When ZrMoN$_{2}$ (P-3m1) (ε_[0001] = +1%, uniaxial) is calculated with PBEsol, the average DOS within approximately ±0.2 eV of the Fermi level is 0.297 states/eV per atom, the total energy per atom referenced to zero strain is 2.046 meV per atom and the applied uniaxial stress (σ > 0 for tension) is 6.162 GPa.
We ran RPBE on GeSe$_{2}$ (germanium diselenide) (I-42d) (remark: doubtful) and found that its m$_{e}$* is 0.90 m0.
When LiYCu4 (F-43m) is calculated with LDA, the mean atomic volume is 13.9 Å³ per atom.
We ran SCAN on PbCaHf2O6 (I-42m) and found that its m$_{e}$* is 0.45 m0.
When W$_{2}$MoTaN$_{4}$ (P3m1) (ε_[1-100] = -2.4%, uniaxial) is calculated with PBE, the average DOS within approximately ±0.2 eV of the Fermi level is 0.311 states/eV per atom, the total energy per atom referenced to zero strain is 10.06 meV per atom and the applied uniaxial stress (σ > 0 for tension) is -13.49 GPa.
When AlB2-type titanium diboride (P6/mmm) ((11-20) in-plane biaxial strain of -3%) is calculated with SevenNet-0 (machine-learned potential), the total energy per atom referenced to zero strain is 22.66 meV per atom and the average in-plane normal stress (+ tensile, − compressive) is -14.80 GPa.
When BaPO3 (P21/c) is calculated with HSE06@PBE, the theoretical minimum direct energy gap is 6.634 eV.
We ran LDA on CaY$_{2}$CrO$_{6}$ (R-3) (at a pressure of 4 GPa) and found that its average DOS within approximately ±0.2 eV of the Fermi level is 0.548 states/eV per atom, its spin polarisation of the electronic states near the Fermi level is 100 % and its maximum spin magnetic moment on a single atom is 1.846 μ_B.
When CrTiSiN (R3m) is calculated with PBEsol, the average DOS within approximately ±0.2 eV of the Fermi level is 0.933 states/eV per atom, the Fermi velocity averaged over the Fermi surface is 2.207 10⁵ m/s, the spin polarisation of the electronic states near the Fermi level is -3.86 % and the maximum spin magnetic moment on a single atom is 0.455 μ_B.
When ordered AlAs$_{0.5}$Sb$_{0.5}$ (P4/mmm) is calculated with PBEsol (remark: without LO-TO splitting), the maximum zone-center phonon frequency (no LO-TO splitting) is 276 cm^-1.
When SrMnSi$_{3}$O$_{9}$ (P-6c2) is calculated with r2SCAN, the maximum spin magnetic moment on a single atom is 2.850 μ_B.
When ordered BaZr$_{0.5}$Ti$_{0.5}$O$_{3}$ (P4mm) (lattice fixed to that of Pb$_{2}$ZrTiO$_{6}$) is calculated with LDA, the lowest optical-branch frequency at the BZ center (negative for an imaginary mode) is -76.31 cm^-1, the mean electronic dielectric constant ε$_{∞}$ is 5.552, the long-wavelength refractive index n$_{∞}$ averaged over polarisation directions is 2.356 and the birefringence (n$_{e}$ − n$_{o}$) is -0.094.
When Ti$_{3}$Se$_{2}$O$_{4}$ (C2) ((001) in-plane biaxial strain of -3%) is calculated with PBE, the mean atomic volume is 24.5 Å³ per atom.
When AgCu$_{5}$I$_{6}$ (Pm) (ε_[010] = +1.5%, uniaxial) is calculated with PBE, the m$_{e}$* is 0.15 m0.
We ran PBEsol on Cd$_{3}$SeTe$_{2}$ (Imm2) (under +3.6% shear between [010] and [100]) and found that its m$_{e}$* is 0.05 m0.
When MnNiP$_{2}$ (P-3m1) is calculated with PBEsol, the theoretical energy gap is 0.00 eV.
We ran r2SCAN on ordered Mg$_{0.6}$Zn$_{0.4}$O (R-3m) and found that its m$_{e}$* is 0.31 m0.
When unstrained SiC (3C, F-43m) is measured, the smallest direct gap is 6.0 eV (298 K). We ran HSE06@PBE on 10H-silicon carbide (P3m1) (ε_[0001] = -1%, uniaxial) and found that its theoretical minimum direct energy gap is 4.184 eV.
Experimentally, unstrained ZnTe (zincblende, F-43m) has a static permittivity of 9.86 (infrared lattice spectra). We ran PBE on hexagonal zinc telluride (P6$_{3}$mc) ((0001) in-plane biaxial strain of -0.5%) (remark: doubtful) and found that its static dielectric constant ε$_{0}$ is 11.4.
We ran PBE on PdPtF6 (R-3) and found that its B$_{0}$ is 26 GPa.
We ran PBEsol on ordered W$_{0.5}$Mo$_{0.5}$O$_{3}$ (Imma) ((001) in-plane biaxial strain of -1.5%) and found that its mean atomic volume is 13.8 Å³ per atom.
When HfZr$_{2}$Ni$_{3}$ (Amm2) (ε_[100] = +2.4%, uniaxial) is calculated with PET-OMat-S (machine-learned potential), the total energy per atom referenced to zero strain is 3.050 meV per atom and the applied uniaxial stress (σ > 0 for tension) is 2.500 GPa.
In experiments on unstrained Li2O (antifluorite, Fm-3m), the highest zone-centre phonon is 520 cm⁻¹ (powder, Raman spectroscopy). When Li2O (Fm-3m) (+2.4% biaxial strain in the (110) plane) is calculated with PBEsol (remark: without LO-TO splitting), the maximum zone-center phonon frequency (no LO-TO splitting) is 527 cm^-1.
When Mg$_{4}$Ga$_{2}$O$_{7}$ (P6$_{3}$/mmc) (at a pressure of 16 GPa) is calculated with PBEsol, the m$_{e}$* is 0.33 m0.
When WSbI (P-6m2) (at 4.5 GPa) is calculated with LDA, the average DOS within approximately ±0.2 eV of the Fermi level is 0.864 states/eV per atom.
When Ge2Sb2S5 (P-3m1) is calculated with HSEsol, the theoretical minimum direct energy gap is 0.647 eV.
We ran PBE+D3 on antiperovskite Ca3PbO (Pm-3m) and found that its lowest optical-branch frequency at the BZ center (negative for an imaginary mode) is 101.3 cm^-1.
Experiment gives ZnO (P63mc) a volume of 11.90 Å³/atom (298 K, diffraction). When B1 zinc oxide (input structure in space group C2/c) is calculated with MACE-MPA-0 (machine-learned potential), the mean atomic volume is 10.2 Å³ per atom.
When LuCoSi$_{2}$ (Immm) is calculated with PBE, the mean atomic volume is 15.6 Å³ per atom.
When Zr6NiZn (Pm-3) (+1.6% uniaxial strain along [111]) is calculated with PET-MAD-S 1.6 (machine-learned potential), the mean atomic volume is 20.3 Å³ per atom.
We ran PET-MAD-S 1.6 (machine-learned potential) on TaWMoN$_{3}$ (R3) and found that its arithmetic mean of the Voigt and Reuss shear moduli is 141.5 GPa, its isotropic Young's modulus in the Voigt–Reuss–Hill (VRH) scheme is 364.1 GPa, its elastic stiffness c11 is 476.1 GPa, its elastic stiffness c12 is 187.2 GPa, its elastic stiffness c13 is 172.1 GPa and its elastic stiffness c33 is 549.3 GPa.
We ran PET-OMat-S+D3(BJ) (machine-learned potential) on ordered Sc$_{0.4}$In$_{0.4}$Ga$_{0.2}$N (R3m) (+1.5% equibiaxial strain in (0001), other strain components zero) and found that its total energy per atom referenced to zero strain is 7.514 meV per atom and its average in-plane normal stress (+ tensile, − compressive) is 6.685 GPa.